Calculated properties

ordered NiGe0.25Si0.75 in P2_1/m (cell parameters taken from Pt4GeSi3) was studied in PBEsol, where its theoretical Eg equals 0.00 eV. Within HSE06, a nanosheet of BiSbSeTe2 is found to have a theoretical Eg of 1.10 eV. Within RPBE, ordered Ta1.5Nb0.5O5 in Cm (+0.75% biaxial strain parallel to (100)) is found to have a theoretical Eg of 1.85 eV. CGa2S in P3m1 (+3.6% biaxial strain parallel to (10-10)) was studied in GW (G₀W₀@PBE), where its theoretical Eg equals 1.59 eV. Within HSE06, As2FeAlO6 in R3m is found to have a theoretical Eg of 3.12 eV. AuMnSb in F-43m was studied in PBE (remark: not the ground state), where its theoretical Eg equals 0.00 eV. Within HSE06@PBE, YInN2 in R-3m (at 1.5 GPa) is found to have a theoretical Eg of 2.85 eV. Au2CdGeSe4 in I-42m was studied in PBEsol, where its theoretical Eg equals 0.00 eV. Within HSE03, AsCrSY in P4/nmm (cell parameters taken from LaCrAsS) is found to have a theoretical Eg of 0.00 eV. Within B3LYP, O3SnSr in Imma is found to have a theoretical Eg of 3.72 eV. Experiment gives O3SnSr (Pnma) a band gap of 4.0 eV (approximate value). Within LDA, ordered SnS1.25Se0.75 in Cm (Cm ordering, 33% unlike pairs) is found to have a theoretical Eg of 0.48 eV. Measurements on SnS1.25Se0.75 (alloy, P-3m1) find an optical gap of 1.71 eV (300 K, piezoreflectance). Within PBEsol, cubic perovskite BaFeO3 (under biaxial strain of +1% in the (001) plane, other dimensions fixed) is found to have a theoretical Eg of 0.00 eV. Within rVV10, AgAuCl6Tc in R3 is found to have a theoretical Eg of 0.00 eV. Within HSE06@PBE, GeO6Si2 in C2 (ε = +1.5% along [001], all other strain components zero) is found to have a theoretical Eg of 6.45 eV. HfNiO3 in R-3 (non-spin-polarized) was studied in SCAN, where its theoretical Eg equals 0.00 eV. elpasolite AgBiCl6Cs2 (-2.4% biaxial strain parallel to (111)) was studied in PW91, where its theoretical Eg equals 1.68 eV. In the lab, unstrained AgBiCl6Cs2 (cubic double perovskite, Fm-3m) shows a band gap of 2.77 eV (powder, optical absorption). Within GW (G₀W₀@PBE), S3SeSnZr in P3m1 (at a pressure of 3 GPa) is found to have a theoretical Eg of 0.86 eV. Within PBEsol, ordered Sn0.5Si0.25Ge0.25O2 in Pm is found to have a theoretical Eg of 0.92 eV. ordered PbS0.5Te0.5 in R-3m was studied in PBEsol, where its theoretical Eg equals 0.41 eV. Within LDA, GaInS3 in Cm (-0.75% biaxial strain parallel to (010)) is found to have a theoretical Eg of 0.98 eV. As measured, unstrained GaInS3 (P61) has a band gap of 2.73 eV (imaging spectroscopic ellipsometry). Within LDA, AuHg in P6_3/mmc is found to have a theoretical Eg of 0.00 eV. Within r²SCAN0, ilmenite-type LiNbO3 in R-3 is found to have a theoretical Eg of 6.58 eV. Experiment gives LiNbO3 (R3c) an optical gap of 3.78 eV. GaN3ScY in Cm was studied in PBEsol, where its theoretical Eg equals 0.71 eV. Within r²SCAN, BaCuSb in P6_3/mmc (at a pressure of 1 GPa) is found to have a theoretical Eg of 0.00 eV. Within PBEsol, Hg2SbCl in R3m is found to have a theoretical Eg of 0.00 eV. Within HSE06@PBE, ordered Cd0.5Zn0.5Se in R3m (-1% biaxial strain parallel to (0001)) is found to have a theoretical Eg of 1.67 eV. As measured, unstrained Cd0.5Zn0.5Se (alloy, F-43m) has a band gap of 2.1 eV (experimental value quoted from Adachi's 2009 compilation). Within HSEsol, baddeleyite (O2Zr) is found to have a theoretical Eg of 5.15 eV. In experiments on it, the band gap is 5.5 eV. Cl6Cs2Ti in Fm-3m (at a pressure of 6 GPa) was studied in GW (G₀W₀@PBEsol), where its theoretical Eg equals 4.37 eV. In experiments on Cl6Cs2Ti (Fm-3m), the optical gap is 2.54 eV (film, optical absorption onset). Within PBE, ordered Cd0.5Mg0.5S0.5Te0.5 in R3m (under biaxial strain of +3% in the (10-10) plane, other dimensions fixed) is found to have a theoretical Eg of 0.56 eV. Within PBE, NbP in I41md (-3% biaxial strain in the (110) plane) is found to have a theoretical Eg of 0.00 eV. In experiments on unstrained NbP (I41md), the band gap is 0 eV (a metal, no gap). Within HSE06@PBE, ordered Ga0.5Al0.5As in P3m1 (+1.5% biaxial strain parallel to (0001)) is found to have a theoretical Eg of 1.34 eV. Nb2O8ScY in P1 (uniaxial strain ∥ [010]: -0.5%) was studied in GW (G₀W₀@PBEsol), where its theoretical Eg equals 4.26 eV.